DFT results

With r²SCAN, we obtain for KCuZnTiSe$_{3}$S in Ama2, #40 a mean atomic volume of 25.8 Å³ per atom.

With r2SCAN+rVV10, we obtain for Po4O4(SeO3)(TeO3)3 in P1 a mean atomic volume of 14.9 Å³ per atom.

Calculations on Ag24BeSi7O32 in R3 with r²SCAN yield a mean atomic volume of 12.9 Å³ per atom.

Measurements on CuSO4 (Pnma) find a volume of 11.30 Å³/atom (diffraction). With r2SCAN+U+rVV10, we obtain for chalcocyanite (CuSO$_{4}$) a mean atomic volume of 11.1 Å³ per atom.

With r²SCAN, we obtain for Ca$_{3}$N$_{4}$ in P$\bar{1}$, #2 (spin-restricted) a mean atomic volume of 15.2 Å³ per atom.

Calculations on Ti$_{4}$C$_{3}$Bi in P6$_{3}$/mmc, #194 with r²SCAN yield a mean atomic volume of 12.9 Å³ per atom.

With r²SCAN, we obtain for Sc$_{2}$AsSe in R$\bar{3}$m, #166 a mean atomic volume of 20.5 Å³ per atom.

With r²SCAN, we obtain for Fe$_{5}$Ni$_{7}$ in C2/m, #12 a mean atomic volume of 11.1 Å³ per atom.

Calculations on Cs$_{2}$ZnTe$_{2}$ in Pccm, #49 with r2SCAN+rVV10 yield a mean atomic volume of 41.8 Å³ per atom.

With r²SCAN, we obtain for Ca$_{4}$MgO$_{5}$ in R$\bar{3}$m, #166 a mean atomic volume of 12.8 Å³ per atom.

Calculations on SrIn2I8 in C2/m with optB86b-vdW yield a mean atomic volume of 44.7 Å³ per atom.

With r2SCAN+U, we obtain for Ac$_{4}$FeGa$_{3}$O$_{12}$ in R$\bar{3}$c, #167 a mean atomic volume of 12.4 Å³ per atom.

Calculations on GaSb$_{5}$ in P3m1, #156 with r2SCAN+rVV10 yield a mean atomic volume of 29.9 Å³ per atom.

Calculations on orthorhombic CaVO3 in Pnma with r2SCAN+U yield a mean atomic volume of 10.8 Å³ per atom.

Calculations on Ca2AgGaTe4 in P21/m with r2SCAN+rVV10 yield a mean atomic volume of 31.1 Å³ per atom.

With r²SCAN, we obtain for LiTaO2 in R-3m a mean atomic volume of 9.6 Å³ per atom.

With r2SCAN+rVV10, we obtain for Ag3SbSe2S2 in C2 a mean atomic volume of 24.3 Å³ per atom.

Calculations on Na$_{3}$V$_{5}$O$_{14}$ in P31m, #157 with r²SCAN yield a mean atomic volume of 14.0 Å³ per atom.

With PBEsol, we obtain for La2Th2TiN5 in Immm a mean atomic volume of 16.1 Å³ per atom.

Calculations on Zn8Be23GeTe32 in P-42m with r2SCANh yield a mean atomic volume of 24.4 Å³ per atom.

With r²SCAN, we obtain for Ba$_{3}$Ru$_{2}$O$_{6}$(O$_{2}$)$_{3}$ in C2/m, #12 a mean atomic volume of 17.5 Å³ per atom.

Calculations on LiIr2Te4 in R-3m with r2SCAN+rVV10 yield a mean atomic volume of 23.3 Å³ per atom.

Experimentally, NaInSe2 (R-3m) has a volume of 23.79 Å³/atom (diffraction). With r2SCAN+rVV10, we obtain for NaInSe$_{2}$ in I4$_{1}$/amd, #141 a mean atomic volume of 23.7 Å³ per atom.

With r2SCAN+U, we obtain for Ni7FeO8 in Fm-3m a mean atomic volume of 9.3 Å³ per atom.

With r2SCAN+rVV10, we obtain for BaCaTe$_{2}$ in Fd$\bar{3}$m, #227 a mean atomic volume of 37.3 Å³ per atom.

Calculations on Nb$_{6}$Sb$_{4}$HTe$_{10}$ in Cm, #8 (spin-restricted) with r2SCAN+rVV10 yield a mean atomic volume of 23.1 Å³ per atom.

When SiC (R3m) is measured, the volume is 10.33 Å³/atom (diffraction). With r²SCAN, we obtain for SiC in Pnma a mean atomic volume of 10.6 Å³ per atom.

Calculations on IrAl in P2$_{1}$3, #198 with r²SCAN yield a mean atomic volume of 14.0 Å³ per atom.

With r²SCAN, we obtain for Be$_{31}$InAsTe$_{31}$ in Cm, #8 a mean atomic volume of 22.9 Å³ per atom.

Measurements on Li2TeO4 (P4122) find a volume of 10.82 Å³/atom (diffraction). With r2SCAN+rVV10, we obtain for Li2TeO4 in P21/c a mean atomic volume of 10.3 Å³ per atom.

As measured, Hf3N4 (I-43d) has a volume of 10.75 Å³/atom (diffraction). Calculations on Hf$_{3}$N$_{4}$ in Imma, #74 with PBEsol yield a mean atomic volume of 13.1 Å³ per atom.

Calculations on Pb$_{2}$InTe$_{2}$Br in Cmcm, #63 with r2SCAN+rVV10 yield a mean atomic volume of 32.7 Å³ per atom.